## Sc₂Ti₄C₃ (C2/m)
HSE06 results
energy of formation: -0.68 eV/atom

## WPtCu (P4/nmm)
HISS+SOC results
density of states within about 0.2 eV of the Fermi level: 0.303 states/eV per atom

## Sc₄Au₆LiCu (I4mm)
SevenNet-0 (machine-learned potential) results
lowest optical phonon at the zone centre (negative if imaginary): 24.90 cm⁻¹

## CaIrRuGe₂ (I-4m2), lattice parameters set to CaCoRuGe₂ values
optB86b-vdW results
density of states within about 0.2 eV of the Fermi level: 0.552 states/eV per atom

## LiSr₂CuBi₂ (P-6m2)
PET-MAD-S 1.6 (machine-learned potential) results
energy of formation: -0.81 eV/atom

## AgHgPS₄ (Pc)
PBEsol results
hole mass (harmonic mean over directions): 0.794 m_e
shear modulus (Hill average): 17.50 GPa
Young's modulus (Hill average): 45.04 GPa
Poisson's ratio (Hill average): 0.287
longitudinal speed of sound in a polycrystal: 3.350 km/s
transverse speed of sound in a polycrystal: 1.832 km/s

## lithium hafnium chloride (R-3)
LDA results
calculated smallest direct gap: 4.009 eV

## Ga₂Al₂In₃P₇ (Imm2)
PBEsol results
remark: doubtful
mean electron mass: 0.12 m_e

## Ag₂Zn₂TeO₆ (C2/m)
r2SCAN results
transverse speed of sound in a polycrystal: 2.002 km/s
elastic Debye temperature: 278.8 K

## Ga7P2As4Sb (R3m)
r2SCAN results
remark: without LO-TO splitting
top optical phonon: 370 cm-1

## ordered SnS₀.₂₅Te₀.₇₅ (R-3m), +2% strain along [11-20], no Poisson relaxation
r2SCAN results
remark: without LO-TO splitting
top optical phonon: 177 cm-1

## NaCd₂GaO₄ (I-42m)
r2SCAN results
energy of formation: -1.60 eV/atom

## ordered In₀.₂₅Al₀.₇₅N (R3m), ε_biax = +3.6% in the (0001) plane, all other strains zero
DD-r²SCANH results
calculated band gap: 2.92 eV

## Hf₂Ti₃Ir (R-3m)
PBEsol results
bulk modulus: 152 GPa

## ordered RhCo₂Al₀.₅Ga₂.₅ (I4/mmm)
optB86b-vdW results
density of states within about 0.4 eV of the Fermi level: 0.477 states/eV per atom
spin polarisation near the Fermi level: 10.21 %
largest spin moment on one atom: 0.249 μB

## hexagonal cadmium selenide, under 1 GPa pressure
r2SCAN results
volume: 28.4 Å³/atom
expt.: CdSe (P63mc) at ambient pressure: volume 28.05 Å³/atom (diffraction)

## Hf₂TaSe₄Te₂ (C2/m)
HSE06+D3(BJ) results
remark: doubtful
density of states within about 0.2 eV of the Fermi level: 0.247 states/eV per atom

## Sc2TaNbO8 (C2)
r2SCAN results
remark: doubtful
hole mass (harmonic mean over directions): 2.275 m_e

## PdNi₂Sn (P4/mmm)
r²SCAN+rVV10 results
volume: 13.6 Å³/atom

## Cs₂SnF₃Br (I4mm)
PBEsol results
remark: without LO-TO splitting
top optical phonon: 439 cm-1

## Ti₃Ta₃C₂N₄ (P3m1)
r²SCAN+SOC results
density of states within about 0.4 eV of the Fermi level: 0.355 states/eV per atom

## calcium bismuthide (P-3m1)
HSE06 results
remark: doubtful: it relaxed to a cell whose proportions differ from the given one's by over 8%
lowest optical phonon at the zone centre (negative if imaginary): 58.14 cm⁻¹

## ordered Sn₀.₂₅Ge₀.₁₂₅Si₀.₆₂₅ (P3m1), under biaxial strain of -1.6% in the (0001) plane
HSE06 results
remark: doubtful
calculated band gap: 0.27 eV

## Pt₃Cu₅ (R-3m)
PET-OMAD-S (machine-learned potential) results
bulk modulus: 190 GPa

## Ca4Sc6O13 (I-43m)
HSE12s results
lowest optical phonon at the zone centre (negative if imaginary): 57.88 cm⁻¹

## ordered MoGe₀.₂₅Si₁.₇₅ (Pmm2)
LDA results
density of states within about 0.4 eV of the Fermi level: 0.128 states/eV per atom

## Mg2ScSn (P4/mmm), at 2 GPa
HSE06 results
volume: 21.0 Å³/atom

## 1T-PdSe2 (P-3m1), -1% uniaxial strain along [0001]
MACE-MPA-0 (machine-learned potential) results
lowest optical phonon at the zone centre (negative if imaginary): 98.24 cm⁻¹

## Mo2RhCo (Pmmm)
HSE06 results
remark: without LO-TO splitting
top optical phonon: 255 cm-1

## NiSn3Pb (C2221)
PET-OMat-S (machine-learned potential) results
volume: 25.5 Å³/atom

## V7Cu (Im-3m)
r2SCAN results
electron-phonon coupling constant λ: 1.106
electrons' mean free path at 300 K: 1.533 nm

## HgCd5Se2Te4 (P3m1)
r²SCAN+D4 results
volume: 32.7 Å³/atom